Simulation summary

Within PET-OMat-S (machine-learned potential), NiPtAl2 (space group #225) (remark: without LO-TO splitting) is found to have a highest zone-center phonon of 305 cm-1.
Cs3Bi2Br9 (space group #164) ((0001) plane strained biaxially by +1.5%) was studied in PBEsol (remark: without LO-TO splitting), where its highest zone-center phonon equals 186 cm-1. As measured, unstrained Cs3Bi2Br9 (vacancy-ordered layered perovskite, P-3m1) has a highest zone-centre phonon of 190 cm⁻¹ (300 K, Raman spectroscopy).
Within PBEsol, CaPd2AsP3 (space group Imm2) is found to have a bulk modulus of 99 GPa.
Within OFR2, AlLaSn (space group #194) is found to have a formation energy of -0.67 eV/atom.
NiAlSb (space group #216) was studied in LDA (VWN), where its density of states within about 0.2 eV of the Fermi level equals 0.289 states/eV per atom and its mean Fermi velocity equals 7.062 10⁵ m/s.
Within SOGGA, TaNi2 (space group #63) (in the unit cell of TaPt2) is found to have a density of states within about 0.4 eV of the Fermi level of 0.548 states/eV per atom.
Within PBEsol, CdHg2Zn3Te6 (space group #25) is found to have a theoretical smallest direct gap of 0.298 eV.
AuInTe2 (space group #1) ((001)-plane biaxial strain: +1.6%, cell clamped out of plane) was studied in r²SCAN (remark: without LO-TO splitting), where its highest zone-center phonon equals 188 cm-1.